First-principles data

formula & symmetry & system & theory & result & measured \\
\hline
MoRe2S6 & - & free-standing 2D crystal & DFT-r2SCAN & formation energy -0.5 eV/atom & - \\
trigonal ordered WS1.75Te0.25 & P3m1 & - & rVV10 & lattice constant a 3.257 Å; lattice constant c 25.43 Å; density 7.728 g/cm³; mean distance to the nearest neighbour 2.471 Å & - \\
hexagonal Ga3PdCa3Ge2 & P-62m & - & LAK & density of states within about 0.2 eV of the Fermi level 0.294 states/eV per atom & - \\
orthorhombic arsenic trisulfide & Pnma & - & rev-vdW-DF2 & volume 21 Å³/atom & As2S3 (P21/c): volume 23.14 Å³/atom (diffraction) \\